{"formula": "MgZr₃", "sg": "Fmmm, No. 69", "xc": "DFT (r2SCAN)", "theoretical bandgap energy [eV]": 0.00}
{"formula": "AuCuIn", "sg": "I4/mmm, No. 139", "case": "(001) slab, film thickness 13.6 Å", "xc": "hybrid DFT (HSE06)", "theoretical bandgap energy [eV]": 0.00}
{"formula": "Sc₂TaNbO₈", "sg": "P2, No. 3", "xc": "DD-RSH-CAM", "theoretical bandgap energy [eV]": 5.88}
{"formula": "CdZn₄S₂Te₃", "sg": "R3m, No. 160", "case": "(11-20) slab, film thickness 8.3 Å", "xc": "HISS+SOC", "theoretical bandgap energy [eV]": 2.78}
{"formula": "RhPd5Au3", "sg": "Imm2", "xc": "DFT (r2SCAN)", "theoretical bandgap energy [eV]": 0.00}
{"formula": "MgSc₄Al₅", "sg": "P4/mmm, No. 123", "case": "(110) slab, film thickness 6.7 Å", "xc": "hybrid DFT (HSE06)", "theoretical bandgap energy [eV]": 0.00}
{"formula": "CsNaCd₂Sb₂", "sg": "P-3m1, No. 164", "case": "(11-20) slab, film thickness 4.8 Å", "xc": "DFT (LDA)", "theoretical bandgap energy [eV]": 0.80}
{"formula": "RuB₂", "case": "film with its surfaces parallel to the (110) planes, thickness ~7 Å, Al replacing the outermost B atoms", "xc": "DFT (LDA)", "theoretical bandgap energy [eV]": 0.00}
{"formula": "PtAl₃", "sg": "Pnma, No. 62", "case": "(100) slab, film thickness 3.4 Å", "xc": "HSE12s", "theoretical bandgap energy [eV]": 0.00}
{"formula": "Ga₄P₂SbAs", "sg": "Pm, No. 6", "xc": "TASK", "theoretical bandgap energy [eV]": 0.94}
{"formula": "MoRhCo₂", "sg": "P3m1, No. 156", "case": "(11-20) slab, film thickness 4.0 Å", "xc": "DFT (LDA)", "theoretical bandgap energy [eV]": 0.00}
{"formula": "UPS", "sg": "P4/nmm, No. 129", "experiment": "band gap = 0 eV (a metal, no gap)", "xc": "HISS", "theoretical bandgap energy [eV]": 0.00}